Experiment gives Ge3N4 (phase not stated) a formation enthalpy of -68.2 kJ/mol (298 K). We ran PET-OMAD-S+D3(BJ) (machine-learned potential) on Ge₃N₄ [I4̄3d, #220] and found that its formation energy per atom is -0.2 eV atom⁻¹. In experiments on GaP (wurtzite, P63mc), the band gap is 2.13 eV (nanostructure, 4 K). When a (112̄0) slab of wurtzite GaP (d_slab = 7.7 Å) is calculated with HSE06@PBE, the calculated E_g is 2.4 eV. When a neutral P interstitial in AlPS2Se2 [P-4] (24-atom cell) is calculated with PBE0, the calculated widest DOS gap near the Fermi level E_F is 1.600 eV and the calculated gap between the highest occupied and lowest unoccupied levels is 0.000 eV. We ran DFT (PBE) on a (101̄0) slab of NZr [P6₃/mmc, #194] (d_slab = 11.1 Å) and found that its average nearest-neighbor distance is 2.254 angstrom, its extent of the slab's atomic coordinates along the surface normal is 9.684 angstrom and its shortest nearest-neighbor distance is 2.207 angstrom. We ran DFT (PBEsol) on a (001) slab of MgPb [Pmma, #51] (d_slab = 10.7 Å) and found that its surface energy is 0.4 J/m². We ran DFT (PBEsol) on a sheet of HfPt3S3Te2Se3 (remark: doubtful) and found that its electron affinity χ is 4.7 eV. When Al₂Ga₂InSb₅ [R3m, #160] is calculated with r2SCAN meta-GGA (remark: doubtful: it includes the strain energy of another functional's geometry), the formation energy per atom is -0.2 eV atom⁻¹. We ran HSE06@PBE on a (001) slab of F₆Li₂Pt [P4₂/mnm, #136] (d_slab = 9.2 Å) and found that its electron affinity χ is 3.8 eV. As measured, CaTe (Fm-3m) has a volume of 31.93 Å³/atom (diffraction). When rock-salt CaTe [Fm-3m] is calculated with PET-OMat-S (machine-learned potential), the volume per atom is 33 A^3/atom. When a (101̄0) slab of MgTlY [P6̄2m, #189] (d_slab = 13.1 Å) is calculated with r2SCAN meta-GGA, the E_vac − E_F is 3.5 eV. When BaGa2 [P4/nmm] is calculated with DFT (PBEsol), the N(E) within ~0.4 eV of E_F is 0.315 states/eV per atom. When a (111) slab of cubic Br₆Rb₂Sn (d_slab = 19.1 Å) is calculated with DFT (PBE), the surface energy is 0.0 J/m².